Simulation summary

Q: What does GW (G0W0 from PBE) give for tetragonal HZO (P$\bar{4}$m2, tetragonal)?
A: The calculated lowest direct bandgap is 5.993 eV.

Task: estimate the PBE result for orthorhombic nickel germanide (Pmmn, orthorhombic).
Answer: density of electronic states g(E) within roughly 0.2 eV on either side of the Fermi level 0.338 states/eV per atom and average Fermi velocity 5.607 10⁵ m/s

Task: estimate the PBEsol result for tetragonal CaCrF$_4$ (I4/mcm, tetragonal) (spin-paired calculation).
Answer: energy relative to the FM-initialized state 3069 meV per Cr atom

Task: estimate the PBE result for MnBi2SnO6 (Cm).
Answer: cell parameter a 5.976 Å, unit-cell edge length b 5.785 Å, lattice constant c 8.925 Å, volumetric mass density 7.417 g/cm^3, average nearest-neighbour interatomic distance 2.067 Å and cell angle beta (conventional cell) 93.77 deg

Task: estimate the SevenNet-l3i5 (machine-learned potential) result for trigonal Zr$_3$Si$_5$C$_8$ (P3m1, trigonal).
Answer: single-crystal elastic constant C11 279.4 GPa, single-crystal elastic constant C12 99.53 GPa, single-crystal elastic constant C13 70.47 GPa, single-crystal elastic constant C33 260.7 GPa and single-crystal elastic constant C44 0.48 GPa

Q: What does PBE give for monoclinic Li$_3$Ti$_2$SbO$_6$ (C2/m, monoclinic)?
A: The cell volume per atom is 10.8 Å3/atom.

Task: estimate the r2SCAN+rVV10 result for orthorhombic lead scandium niobate (Pmm2, orthorhombic) (remark: doubtful).
Answer: electron effective mass 0.97 mₑ

Task: estimate the r2SCAN result for monoclinic Sr$_3$ScVO$_6$ (C2/c, monoclinic).
Answer: calculated E$_{CBM}$ − E$_{VBM}$ over the mesh k-points only (may exceed the true E$_g$, taken as 0 if below 0.1 eV) 0.54 eV

Task: estimate the LDA result for monoclinic Ni$_4$PtGe$_3$ (Pm, monoclinic).
Answer: cell volume per atom 12.5 Å3/atom

Q: What does r2SCAN give for hexagonal ZrRu$_6$Ge$_3$Si$_3$ (P$\bar{6}$m2, hexagonal)?
A: The E$_f$ is -0.27 eV/atom.

Q: What does PBEsol give for triclinic HfZrN$_2$ (P$\bar{1}$, triclinic)?
A: The cell parameter a is 3.143 Å, the unit-cell edge length b is 5.445 Å, the lattice constant c is 6.255 Å, the volumetric mass density is 10.68 g/cm^3 and the average nearest-neighbour interatomic distance is 2.251 Å.

Q: What does PET-OMat-S+D3(BJ) (machine-learned potential) give for trigonal CdHgSSe (P3m1, trigonal)?
A: The lowest optical phonon frequency at Γ (imaginary shown as negative) is 28.25 cm^-1.

Q: What does PBEsol give for Ir2GeSi2 (I4/mmm) (+0.75% biaxial strain in the (001) plane)?
A: The cell volume per atom is 15.9 Å3/atom.

Q: What does MACE-MPA-0 (machine-learned potential) give for tetragonal MnFePtCo (P4mm, tetragonal)?
A: The cell volume per atom is 13.2 Å3/atom.

Q: What does SevenNet-l3i5 (machine-learned potential) give for MnFe2Pd2Ni7 (Pmm2)?
A: The arithmetic mean of the Voigt and Reuss shear moduli is 61.80 GPa, the E$_{VRH}$ is 165.2 GPa, the Poisson's ratio (Hill) is 0.336, the longitudinal acoustic velocity (polycrystalline average) is 5.242 km/s, the S-wave velocity of the polycrystalline material is 2.603 km/s and the Debye temperature from elastic constants is 380.0 K.

Task: estimate the vdW-DF-C09 result for WReS4 (P-6m2) (at 6 GPa).
Answer: cell volume per atom 15.9 Å3/atom

Task: estimate the PBE result for CdPb3S2Te2 (Cmm2).
Answer: calculated band gap E$_g$ 0.00 eV

Q: What does MACE-MPA-0 (machine-learned potential) give for orthorhombic FeCoNi$_2$ (Pmm2, orthorhombic)?
A: The E$_f$ is -0.06 eV/atom.

Q: What does PET-OMAD-S (machine-learned potential) give for cubic HfFeSe (F$\bar{4}$3m, cubic) (under uniaxial strain of +1.2% in the [111] direction)?
A: The elastic strain energy is 0.970 meV per atom and the uniaxial stress σ (positive in tension) is 1.584 GPa.

Q: What does HSE06@PBE give for Bi2InGaO6 (P-6m2) (at 6 GPa)?
A: The calculated lowest direct bandgap is 3.173 eV.

Q: What does PBE give for tetragonal palladium(II) fluoride (I4$_1$/amd, tetragonal)?
A: The volumetric mass density is 5.102 g/cm^3, the average nearest-neighbour interatomic distance is 2.113 Å, the cell parameter a is 4.419 Å, the lattice constant c is 9.627 Å and the mean F-site bond distance (CN = 3) is 2.190 Å.
In the lab, PdF2 (tetragonal, P42/mnm) shows a density of 5.76 g/cm³ (298 K).

Q: What does LDA give for monoclinic niobium diarsenide (C2/m, monoclinic) (applied [010]–[100] shear of +3%) (remark: doubtful)?
A: The density of electronic states g(E) within roughly 0.2 eV on either side of the Fermi level is 0.100 states/eV per atom.

Q: What does AM05 give for B2 TiCu (Pm-3m) (started as P4/mmm) (remark: doubtful: it includes the strain energy of another functional's geometry)?
A: The total-energy difference E − E_P3m1 is -130.2 meV per atom.

Q: What does revTPSS give for Ga3AlN4 (P3m1) (-0.75% uniaxial strain along [0001])?
A: The calculated lowest direct bandgap is 2.077 eV.
In the lab, Ga3AlN4 (alloy, P63mc) shows a band gap of 3.95 eV (film, 106 nm, 300 K, spectroscopic ellipsometry).

Q: What does SCAN give for tetragonal BaCa$_2$Sn$_3$O$_9$ (P4/mmm, tetragonal)?
A: The electron effective mass is 0.23 mₑ.

Task: estimate the PBEsol result for TaNbCo4 (P-6m2) (spins ferromagnetic).
Answer: E$_f$ -0.23 eV/atom

Task: estimate the PBEsol result for a sheet of Nb2W2MoS10.
Answer: E$_f$ -1.00 eV/atom

Q: What does PET-MAD-S 1.6 (machine-learned potential) give for LiBaBi (P-6m2)?
A: The cell volume per atom is 33.8 Å3/atom.

Q: What does PBE+U give for monoclinic MgCo$_2$V$_2$O$_8$ (C2/m, monoclinic)?
A: The cell volume per atom is 11.4 Å3/atom.

Task: estimate the r2SCAN result for an isolated sheet of Al$_5$InTe$_3$Se$_3$ (ε$_{biax}$ = +4% in plane) (remark: doubtful).
Answer: E$_{vac}$ − E$_{VBM}$ 5.44 eV

Task: estimate the LDA result for an isolated sheet of HfTiSe$_4$ (lattice fixed to that of HfZrSe$_4$).
Answer: conduction band minimum below the vacuum level 5.57 eV

Q: What does PBEsol give for rhombohedral YIn$_3$N$_4$ (R$\bar{3}$m, rhombohedral)?
A: The calculated lowest direct bandgap is 0.830 eV.